Calculated properties

As measured, BPO4 (I-4) has a volume of 10.38 Å³/atom (diffraction). According to r²SCAN, cristobalite-type BPO4 [I-4] has an atomic volume of 11 Å³/atom. At the r²SCAN+rVV10 level, Ta2OsB2 [P4/mnc] shows a magnetic moment of 0.0 μB/atom. According to r²SCAN+rVV10, SrIr2Ge2 (001) [I4/mmm] has a surface energy of 1.2 J/m^2. At the r²SCAN+rVV10 level, Li2RhIn (210) [F-43m] shows a surface energy of 1.3 J/m^2. At the r²SCAN+rVV10 level, Sr2AuO2I [R-3m] shows an atomic volume of 24 Å³/atom. According to r²SCAN, LaMg2Ga2 (111) [P4/mmm] has a work function φ of 3.8 eV. At the r²SCAN+rVV10 level, full-Heusler LiRhGa2 shows a density ρ of 7.72 g/cc, an energy above the lowest-energy combination of other phases of -11 meV/atom, a cohesive energy per atom of 3.95 eV/atom and a DOS at the Fermi level of 0.34 per eV per atom. According to DFT-LDA, Sc2Au (013) [Pnma] has a work function φ of 3.8 eV. At the r²SCAN+rVV10 level, SrCo2Ge2 [I4/mmm] shows a magnetic moment of 0.0 μB/atom. According to r²SCAN, LiIrIn2 (111) [Fm-3m] has a surface energy of 0.9 J/m^2. At the r²SCAN+rVV10 level, Heusler Cu2ZrAl shows a shear modulus of 57 GPa and an E-modulus of 152 GPa. According to r²SCAN+rVV10, Ba2CuO2Cl [R-3m] has a magnetic moment of 0.0 μB/atom. According to GGA-PBEsol, Heusler ScAu2In (331) has a surface energy of 1.2 J/m^2. According to r²SCAN+rVV10, BaGaSiH (10-11) [P3m1] (remark: may be polar) has a surface energy of 0.9 J/m^2. At the r²SCAN+rVV10 level, BaAlSiH [P3m1] shows a density ρ of 3.83 g/cc, an energy above the lowest-energy combination of other phases of -77 meV/atom and a cohesive energy per atom of 3.84 eV/atom. At the r²SCAN level, ScAuGe (20-23) [P63mc] shows a surface energy of 1.4 J/m^2.